DFT results

| compound | space group | system | functional | remark | result | observed |
|---|---|---|---|---|---|---|
| CdZn4S2Se3 | R3m | - | HSE06 hybrid DFT | - | volume 22.9 Å³/atom | - |
| Ti₃PtS₈ | P-3m1, No. 164 | lattice fixed to that of Hf₃PtS₈ | vdW-DF2 | doubtful: the gap is so narrow that the bands may be inverted | mean electron mass 1.09 m_e | - |
| Sn₃Pb₅O₈ | Cm, No. 8 | - | evGW0@r2SCAN | - | calculated smallest direct gap 2.462 eV | - |
| MoTlOF₂ | P4/mmm, No. 123 | - | DFT (PBEsol) | doubtful | net moment 0.04 μB/atom | - |
| TaNbAs₂P₂ | Pm, No. 6 | - | mBEEF | doubtful: it includes the strain energy of another functional's geometry | energy of formation -0.59 eV/atom | - |
| PbHgZnSe₃ | P3m1, No. 156 | - | HSE06 hybrid DFT | - | volume 30.3 Å³/atom | - |
| ZnSe | P42/mnm | +1.5% biaxial strain in the (100) plane | HSE06 hybrid DFT | - | volume 24.6 Å³/atom | unstrained ZnSe (F-43m): volume = 22.76 Å³/atom (diffraction) |
| TiNbAl₆ | Cmmm, No. 65 | - | HSE06 hybrid DFT | doubtful: it includes the strain energy of another functional's geometry | energy of formation -0.47 eV/atom | - |
| BaLiSeF | P4/nmm, No. 129 | - | PET-MAD-S 1.6 (machine-learned potential) | - | shear modulus (Hill average) 25.80 GPa; Young's modulus (Hill average) 64.27 GPa; elastic constant C11 88.48 GPa; elastic constant C12 12.28 GPa; elastic constant C13 31.40 GPa; elastic constant C33 54.58 GPa | - |
| TaNbNi₂Si₂ | Pmn2₁, No. 31 | under 16 GPa | HISS | - | volume 12.4 Å³/atom | - |
| Fe₄CoNi₁₅ | P4/mmm, No. 123 | under 6 GPa | HSE06 hybrid DFT | - | density of states within about 0.4 eV of the Fermi level 0.222 states/eV per atom; spin polarisation near the Fermi level -9.96 %; largest spin moment on one atom 3.524 μB | - |
| wurtzite MgSe | P63mc | -2.25% uniaxial strain along [11-20], other dimensions held | WC | - | mean electron mass 0.19 m_e | - |